Computed values

Calculations on tetragonal PtMo<sub>2</sub>W (space group #131) with EAM (force field) yield a c<sub>44</sub> of 96.75 GPa, a ν (Hill average) of 0.321, an aggregate compressional wave velocity V<sub>P</sub> of 5.455 km/s, a polycrystalline shear wave velocity of 2.802 km/s and a Debye temperature derived from elastic moduli of 368.9 K.
With SevenNet-0 (machine-learned potential), we obtain for tetragonal Rb<sub>4</sub>OSe (space group #123) a ΔE<sub>f</sub> of -0.94 eV/atom.
Calculations on orthorhombic B<sub>5</sub>N<sub>3</sub>PAs (space group #44) (+4.5% biaxial strain in the (100) plane) with r²SCAN yield a unit-cell parameter a of 2.830 angstrom, a cell parameter along the b axis of 3.006 angstrom, a unit-cell parameter c of 21.14 angstrom, a density ρ of 3.729 g/cm3, a nearest-neighbor distance averaged over all atoms of 1.752 angstrom and a minimum distance from As to its nearest neighbors of 1.975 angstrom.
Experiment gives InLaSe3 (hexagonal) a density of 5.78 g/cm³ (directly measured density, not X-ray). Calculations on orthorhombic InLaSe<sub>3</sub> (space group #62) with r²SCAN yield a density ρ of 6.066 g/cm3, a nearest-neighbor distance averaged over all atoms of 2.771 angstrom, a unit-cell parameter a of 7.725 angstrom, a cell parameter along the b axis of 10.03 angstrom, a unit-cell parameter c of 6.935 angstrom and an average distance from the In site to its 6 nearest neighbors of 2.753 angstrom.
With HSE, we obtain for trigonal CrInCaF<sub>6</sub> (space group #149) (on the lattice of CaInVF6) a net magnetization of 0.33 μ_B/atom.
Calculations on hexagonal Cu<sub>2</sub>Ni<sub>3</sub>La (space group #191) with SG4 yield a DOS within ~0.2 eV of E<sub>F</sub> of 0.578 states/eV per atom.
With r²SCAN, we obtain for hexagonal CrSi<sub>2</sub> (-3.6% uniaxial strain along [0001]) an E(ε) − E(0) of 21.22 meV per atom and a σ (uniaxial, tension positive) of -16.80 GPa.
With r2SCAN+D3(BJ), we obtain for RbK2LaBr6 (space group R3) (+0.5% biaxial strain in the (0001) plane) an ε<sub>∞</sub> (isotropic average) of 2.545, a n<sub>∞</sub> (orientational average) of 1.595 and a n<sub>e</sub> − n<sub>o</sub> of -0.003.
With r²SCAN, we obtain for orthorhombic ThSr<sub>2</sub>S<sub>4</sub> (space group #65) a ΔE<sub>f</sub> of -2.38 eV/atom.
With HSE, we obtain for tetragonal InHCl (space group #139) (at 2 GPa) (remark: doubtful: two programs disagree under PBEsol; without LO-TO splitting) a highest optical phonon frequency at Γ of 4329 cm⁻¹.
With HSE, we obtain for ZnPInS4 (space group Imma) a calculated band gap of 1.35 eV.
In the lab, unstrained PbO2 (P42/mnm) shows a volume of 13.87 Å³/atom (diffraction). Calculations on beta-PbO<sub>2</sub> (-1.5% uniaxial strain along [100]) with SOGGA (remark: doubtful: the cells may differ in a second way, such as a distortion that only some of them made, so their differences needn't come from the stated change) yield a mean atomic volume of 14.0 A^3/atom.
With r²SCAN, we obtain for cubic ordered Sn<sub>0.75</sub>Ge<sub>0.25</sub>Te (space group #221) a mean atomic volume of 30.8 A^3/atom.
Calculations on tetragonal Cu<sub>6</sub>AlIr (space group #123) with HSE (remark: doubtful: it includes the strain energy of another functional's geometry) yield a ΔE<sub>f</sub> of -0.04 eV/atom.
Calculations on InBN2 (space group P-4m2) (at 1.5 GPa) with PBEsol on HSE06 bands + spin-orbit coupling yield a directionally averaged electron mobility at room temperature of 699.0 cm²/(V s), a basal-plane component of the electron mobility tensor at room temperature of 714.6 cm²/(V s), an electron mobility along the c axis at room temperature of 667.8 cm²/(V s), a p-type carrier mobility at room temperature (orientational average) of 84.15 cm²/(V s), a 300 K ab-plane hole mobility μ<sub>h</sub> of 86.25 cm²/(V s) and a c-axis hole mobility at room temperature of 79.95 cm²/(V s).
Calculations on NaLiMgS2 (space group P3m1) with PET-MAD-S 1.6 (machine-learned potential) yield a mean atomic volume of 19.5 A^3/atom.
Calculations on Ga2S2Te (space group I41md) with r2SCAN+D3(BJ) (remark: doubtful: it includes the strain energy of another functional's geometry) yield a ΔE<sub>f</sub> of -0.74 eV/atom.
With GGA-PBEsol, we obtain for hexagonal GaCuS<sub>2</sub> (space group #194) a G<sub>Hill</sub> of 19.84 GPa, a polycrystalline Young's modulus (Hill) of 54.79 GPa, a c<sub>11</sub> of 98.96 GPa, a c<sub>12</sub> of 40.31 GPa and a c<sub>13</sub> of 48.84 GPa.
With r²SCAN, we obtain for SrLuAgSe3 (space group Cmcm) a ΔE<sub>f</sub> of -1.69 eV/atom.
Calculations on hexagonal CuLa<sub>2</sub>Si<sub>3</sub> (space group #187) with PET-OMat-S (machine-learned potential) yield a ΔE<sub>f</sub> of -0.67 eV/atom.
With HSE, we obtain for trigonal ordered Cd<sub>0.75</sub>Zn<sub>0.25</sub>S<sub>0.75</sub>Te<sub>0.25</sub> (space group #156) (-3% biaxial strain in the (0001) plane) a calculated band gap of 0.38 eV.
Calculations on Cs2AgTlF6 (space group Fm-3m) with GGA-PBEsol yield a mean atomic volume of 18.9 A^3/atom.
Calculations on rhombohedral SmKSe<sub>2</sub> (space group #166) (at 1.5 GPa) with r²SCAN (remark: without LO-TO splitting) yield a highest optical phonon frequency at Γ of 164 cm⁻¹.
Calculations on rhombohedral Zn<sub>3</sub>AuCd<sub>2</sub> (space group #166) with HSE yield a calculated band gap of 0.00 eV.